{"formula": "Pt₂TiSe₃S₃", "sg": "R3, rhombohedral", "case": "1:1 superlattice", "xc": "r2SCAN+D3(BJ)", "energy of formation [eV/atom]": -0.7}
{"formula": "Pt₂SrGe", "sg": "R3̄m, rhombohedral", "xc": "DFT-PBEsol", "energy of formation [eV/atom]": -0.7}
{"formula": "AlB2-type WB₂", "xc": "DFT-r2SCAN", "density of states within about 0.4 eV of the Fermi level [states/eV per atom]": 0.429}
{"formula": "Pd2AgAl", "sg": "P4/mmm", "xc": "DFT-PBEsol", "density of states within about 0.4 eV of the Fermi level [states/eV per atom]": 0.290}
{"formula": "TlHfSc₂", "sg": "P4/mmm, tetragonal", "xc": "HISS", "volume [Å³/atom]": 23}
{"formula": "WVLa₂N₄", "sg": "P4/mmm, tetragonal", "case": "1:1 superlattice", "xc": "DFT-PBEsol", "density of states within about 0.4 eV of the Fermi level [states/eV per atom]": 0.347, "shear modulus (Hill average) [GPa]": 131.4, "Young's modulus (Hill average) [GPa]": 321.8, "elastic constant C11 [GPa]": 496.0, "elastic constant C12 [GPa]": 172.1, "elastic constant C13 [GPa]": 92.45}
{"formula": "Sr3MgSe2S2", "sg": "P4mm", "case": "2 + 2 superlattice", "xc": "WC", "hole mass (harmonic mean over directions) [m_e]": 0.463}
{"formula": "CuKC₂", "sg": "P4/mmm, tetragonal", "xc": "PET-MAD-S 1.6+D3(BJ) (machine-learned potential)", "volume [Å³/atom]": 22, "measured": "CuKC2 (P42/mmc): volume 22.92 Å³/atom (diffraction)"}
{"formula": "Pb₃Fe₂Mn₄Ge₃", "sg": "Pmmm, orthorhombic", "case": "1:1 superlattice", "xc": "DFT-PBEsol", "mean distance from Pb to its 6 nearest neighbours [Å]": 2.658}
{"formula": "TiCrMn", "sg": "I4mm", "xc": "optB86b-vdW", "volume [Å³/atom]": 12}
{"formula": "Pt3PdCoNiSi3Ge3", "sg": "Pm", "case": "1 + 1 superlattice", "xc": "HSE12s", "computed band gap [eV]": 0.0}
{"formula": "Ga₂Mg₂S₅", "case": "free-standing 2D crystal, bilayer, 0° twist, S atop S", "xc": "r2SCAN+D3(BJ)", "computed smallest direct gap [eV]": 1.911}